Computed values

titanium(IV) chloride [#13], (001) plane strained biaxially by -2.4% by hybrid DFT (HSE06) -> theoretical band gap 3.63 eV
C49 hafnium disilicide by vdW-DF -> theoretical band gap 0.00 eV; vs measured: band gap 0 eV (metallic, no gap)
SrSnS3 [#62], uniaxially strained by +4.5% along [100] by HSEsol -> theoretical band gap 1.71 eV
β-silicon nitride, uniaxially strained by +3.6% along [11-20] by hybrid DFT (HSE06) -> theoretical band gap 5.78 eV; vs measured: unstrained Si3N4 (amorphous): band gap 5.0 eV (298 K)
HfSiC2 [#160] by GW (G0W0@PBE) -> theoretical band gap 1.61 eV
LiBeP [#129], at the lattice parameters of LiBeAs by GW (G0W0@PBE) -> theoretical band gap 2.04 eV
WZ indium arsenide by hybrid DFT (HSE06) -> theoretical band gap 0.21 eV; vs measured: InAs (wurtzite, P63mc): band gap 0.44 eV (nanostructure, 300 K, polarized photocurrent spectroscopy)
GaB3N2As2 [#25], at the lattice parameters of GaB3N2P2 by PW91 -> theoretical band gap 0.20 eV